First-principles data

At the revTPSS level, marcasite-type FeSe2 (Pnnm) shows a lattice constant a of 4.758 Å, a lattice constant b of 5.723 Å and a lattice constant c of 3.556 Å. When it is measured, a = 4.804, b = 5.784, c = 3.586 Å (diffraction, on the paper's own axes).

According to DFT-HSE06, lanthanum oxytelluride (I4/mmm, tetragonal) has a formation energy of -3.18 eV/atom.

According to r2SCAN+rVV10, fluorapatite (calcium fluoride phosphate) has an elastic constant C33 of 203 GPa, an elastic constant C44 of 35.7 GPa and an elastic constant C66 of 52.9 GPa. As measured, it has a C33 of 178 GPa (apatite), a C44 of 42.51 GPa (fluorapatite, single crystal, 298 K, natural Durango crystal, adiabatic, ultrasonic pulse superposition) and a C66 of 49.5 GPa (fluorapatite, sonic velocity).

At the DFT-PBEsol level, rock-salt rubidium chloride (Fm-3m, cubic) shows a lattice constant a of 6.545 Å. Experiment gives RbCl (Fm-3m) a = 6.54 Å (rock salt, 298 K).